Simulation summary

C2Mn6SnZn (P4/mmm, tetragonal) by SCAN → net magnetization 1.3 μ_B/atom; vs experiment: MnSn0.166667Zn0.166667C0.333333 (alloy, Pm-3m): saturation moment per atom = 0.192 μB (1.8 K, isothermal magnetization M(H))
ReS3SeTi (P3m1, trigonal) by PBE+D3(BJ) → net magnetization 0.1 μ_B/atom
FePd4 (R-3m) by optB88-vdW → net magnetization 0.8 μ_B/atom
B20 manganese monosilicide, +0.5% biaxial strain in the (001) plane by revTPSS → net magnetization 0.5 μ_B/atom; vs experiment: MnSi (P213): net moment = 0.2 μB/atom (at 5 K, from the saturated magnetisation, on a single crystal)
Ag2Mn3O8V (P31c, trigonal) by PBE+U → net magnetization 0.9 μ_B/atom
Co6MnO8 (Fm-3m, cubic) by PBE (remark: not the ground state) → net magnetization 1.3 μ_B/atom
AlFePtRh (Pmmm, orthorhombic), at 4.5 GPa by r2SCAN+rVV10 → net magnetization 1.0 μ_B/atom
Mn2PtNi (Pmmm) by r2SCAN → net magnetization 2.3 μ_B/atom
RuRhCo2 (Cm), -1% biaxial strain in the (010) plane by PBEsol → net magnetization 0.7 μ_B/atom
Co3Mn3Pt2 (P4mm, tetragonal) by PBEsol (remark: not the ground state) → net magnetization 2.0 μ_B/atom
CuH12N2O6Sn (P-1, triclinic) by PBEsol+D3 → net magnetization 0.0 μ_B/atom
Fe3Pd4Pt (P4/mmm, tetragonal), on the lattice of Fe3PtNi4 by PBEsol → net magnetization 1.2 μ_B/atom
Co (Im-3m) by LAK → net magnetization 1.9 μ_B/atom; vs experiment: saturation moment per atom = 1.41 μB (bcc)
B2Eu2GdRh7 (P6_3/mmc, hexagonal) by PBE+U → net magnetization 1.8 μ_B/atom
CdCo3O4 (Pm-3m) by PW91 (remark: not the ground state) → net magnetization 1.1 μ_B/atom
Co3FeS8 (R-3, rhombohedral), -2% biaxial strain in the (0001) plane by PBE → net magnetization 0.2 μ_B/atom
Cs4S5V2 (Cm, monoclinic), -1.6% biaxial strain in the (010) plane by PBEsol → net magnetization 0.4 μ_B/atom
AuFeO7V2 (C2, monoclinic) by r2SCAN → net magnetization 0.5 μ_B/atom
CuTlF4 (R-3m) by PBEsol → net magnetization 0.1 μ_B/atom
AsCsMn (P4/nmm, tetragonal) by PBEsol → net magnetization 0.0 μ_B/atom
monoclinic Cr3Se4 (C2/m), -1% uniaxial strain along [010] by MS2 → net magnetization 1.4 μ_B/atom
FeNiPdPt (Pmm2, orthorhombic) by PBE → net magnetization 1.1 μ_B/atom
manganese(II) telluride, ultrathin sheet, on the lattice of CuTe by r2SCAN+rVV10 → net magnetization 1.1 μ_B/atom
F7Li4Ni (F-43m, cubic) by PBEsol → net magnetization 0.1 μ_B/atom
alpha-iron by PBE → net magnetization 2.1 μ_B/atom; vs experiment: saturation moment per atom = 2.2 μB (bcc)
Ni (Fm-3m), +0.75% biaxial strain in the (111) plane by PBEsol → net magnetization 0.6 μ_B/atom; vs experiment: unstrained Ni (fcc, Fm-3m): saturation moment per atom = 0.604 μB
cesium manganese trichloride (R-3m, rhombohedral), +3% uniaxial strain along [1-100] by PBEsol (remark: not the ground state) → net magnetization 1.0 μ_B/atom
cobalt monoxide (P4_2/mmc, tetragonal) by PBEsol → net magnetization 0.2 μ_B/atom
FeIr3 (Pm-3m) by PBE (remark: not the ground state) → net magnetization 0.8 μ_B/atom
thortveitite-type manganous pyrophosphate, +1% biaxial strain in the (100) plane, other dimensions held by LDA → net magnetization 0.9 μ_B/atom
Fe2O5Sr3 (Immm, orthorhombic), -1% biaxial strain in the (001) plane by LDA (remark: doubtful) → net magnetization 0.5 μ_B/atom
vanadium monosulfide (Cmcm, orthorhombic), on the lattice of VSe by PBEsol → net magnetization 0.0 μ_B/atom